Simulation summary

Calculations on CdF6Sr2(103) (No. 139) with r2SCAN+rVV10 yield an IP of 8.01 eV.
With DFT-HSE06, we obtain for ordered In2Se0.5S2.5 (No. 59) a calculated bandgap energy of 1.26 eV.
With HSE06+D3, we obtain for Al2CsCuTe6Zn2 (No. 20) a calculated minimum direct band gap of 1.56 eV and a volumetric mass density of 5.39 g cm⁻³.
With DFT-r2SCAN, we obtain for a (100) slab of blue gold (AuIn2) a surface energy of 0.75 J/m2.
Calculations on Cs2Te2Zn (No. 12) with r2SCAN+rVV10 yield a volume of 44.5 A^3/atom.
Calculations on Ti2ReAl (Pmma) with DFT-r2SCAN yield a volumetric mass density of 8.27 g cm⁻³, an energy relative to the most stable decomposition products of 14 meV atom⁻¹ and a density of states at the Fermi level of 0.24 per eV per atom.
With r2SCAN+rVV10, we obtain for LiMgSb(102) (No. 131) a surface energy of 0.51 J/m2.
Calculations on AsCsHfSe (No. 11) with DFT-r2SCAN yield a volumetric mass density of 6.69 g cm⁻³, an energy relative to the most stable decomposition products of 86 meV atom⁻¹ and a cohesion energy of 4.35 eV/atom.
With DFT-r2SCAN, we obtain for FePd6 (No. 12) a volumetric mass density of 11.26 g cm⁻³, an energy relative to the most stable decomposition products of 10 meV atom⁻¹, a cohesion energy of 4.29 eV/atom and a density of states at the Fermi level of 0.74 per eV per atom.
With r2SCAN+U, we obtain for NiO6V2 (No. 15) a volume of 13.1 A^3/atom. In experiments on NiO6V2 (P-1), the volume is 10.88 Å³/atom (diffraction).
With DFT-HSE06, we obtain for AsO7RbSi2 (No. 84) a calculated minimum direct band gap of 5.74 eV.
With DFT-r2SCAN, we obtain for La5Sn3 (P63/mcm) (elements: metals) (remark: another defect is cheaper) a lowest antisite pair formation energy of 3.17 eV.
With DFT-PBEsol, we obtain for Lu4O21Sc11 (No. 2) a net magnetization of 0.00 μB/atom.
Calculations on Cs4Na2La2H3F9 (Pm-3m) with DFT-HSE06 yield a calculated bandgap energy of 4.25 eV.
With DFT-r2SCAN, we obtain for In2SnTi3 (No. 123) a G of 53 GPa and a modulus of elasticity in tension of 134 GPa.
Calculations on Ca2Na2SiTe (No. 166) with r2SCAN+rVV10 yield a K0 of 31 GPa.
With r2SCAN+rVV10, we obtain for half-Heusler FeTeTi a formation energy per atom of -0.44 eV/atom.
With r2SCAN+rVV10, we obtain for Cl8Rb2Sr3 (No. 12) a net magnetization of 0.00 μB/atom.
Calculations on Al13Sc5Ti2 (No. 123) with DFT-r2SCAN yield a G of 65 GPa and a modulus of elasticity in tension of 158 GPa.
Calculations on C2LaNi (No. 38) with DFT-PBEsol yield a net magnetization of 0.00 μB/atom.
Calculations on HfSnSe4 (Pmc21) with r2SCAN+rVV10 yield a sliding energy barrier of 1.53 meV Å⁻² and an energy barrier for interlayer sliding at the more resistant gap if two exist of 1.53 meV Å⁻².
With DFT-r2SCAN, we obtain for the neutral point defect V_Ga in AlGaLi2O4 (No. 10) a change in total supercell magnetisation on introducing a vacancy of 3 μB.
Calculations on Bi2Na6O (No. 12) with r2SCAN+rVV10 yield a net magnetization of 0.00 μB/atom.
With DFT-HSE06, we obtain for O23PdW8 (No. 1) a formation energy per atom of -1.95 eV/atom.
With DFT-r2SCAN, we obtain for Ca2Ga2LaO8Y(11-1) (No. 11) (remark: may be polar) a surface energy of 1.38 J/m2.
Calculations on Pd2Se4U (No. 88) with DFT-HSE06 yield a calculated bandgap energy of 0.83 eV.
With DFT-r2SCAN, we obtain for As2W (No. 12) a net magnetization of 0.00 μB/atom.
Calculations on Ni2PbV (No. 59) with DFT-r2SCAN yield a volume of 16.6 A^3/atom.
With DFT-r2SCAN, we obtain for the (30-31) surface of LaCo3Pt2 (P6/mmm) a workfunction of 3.68 eV.
Calculations on CsY3Hf2Zr2N8 (R-3m) (face: (1 0 13)) with r2SCAN+rVV10 yield a dominant facet family's share of the equilibrium crystal shape (ECS) area of 68 %, a degree of elongation of the equilibrium particle shape of 1, a sphericity of the equilibrium crystal shape of 0.61, a 5 nm particle formation energy of -1.745 eV/atom and an area fraction of {1 0 13} facets in the Wulff shape of 32 %.
With DFT-r2SCAN, we obtain for CuNNi3 (No. 221) a largest atomic magnetic moment of 0.32 μB, a μ_0M_s of 0.25 T, a spin polarization ratio at the Fermi energy (absolute value) of 46 % and an energy advantage of parallel spin alignment over the best alternative arrangement of 10 meV per magnetic atom.
With r2SCAN+rVV10, we obtain for CsRbBa3IrTa3O13 (Cmcm) a G of 64 GPa and a modulus of elasticity in tension of 164 GPa.